Simulation summary

MgCd2SSe2(100) surface [Immm], 7.8 Å thick film by HSEsol => calculated Eg 1.25 eV
K2VBr6(111) surface [Fm-3m], 5.9 Å thick film by HSE06 (remark: doubtful) => calculated Eg 1.74 eV
Hf2VPt(110) surface [P4/mmm], 9.2 Å thick film by vdW-DF2 => calculated Eg 0.00 eV
Ag2MnSnBr6 [R-3] by DD-r2SCANH => calculated Eg 3.57 eV
La2Pd6B [P-3m1], (0001) surface, 5.3 Å film by PBEsol => calculated Eg 0.00 eV
wolframite-type GaTaO4 [P2/c] by HSE06 => calculated Eg 5.20 eV [measured: band gap 4.61 eV (powder, diffuse reflectance)]
PdNi2B [Cmcm] by HSE06 (remark: doubtful: it relaxed to a cell whose proportions differ from the given one's by over 8%) => calculated Eg 0.00 eV
Ga2GeSe(110) surface [I-42d], 10.1 Å thick film by HSE06 => calculated Eg 1.28 eV
CaAg2ZnF8(010) surface [C2/m], 10.3 Å thick film by HSE03 => calculated Eg 0.00 eV
TiP2O6F2 [P-3m1], sheet, 3 layers by HISS => calculated Eg 4.98 eV
HfTa5Mo6 [Immm] by PBEsol => calculated Eg 0.00 eV
MgAlB4 [P6/mmm] by HSE06 => calculated Eg 0.00 eV [measured: MgAlB4 (phase not stated): band gap 0 eV (a metal, no gap)]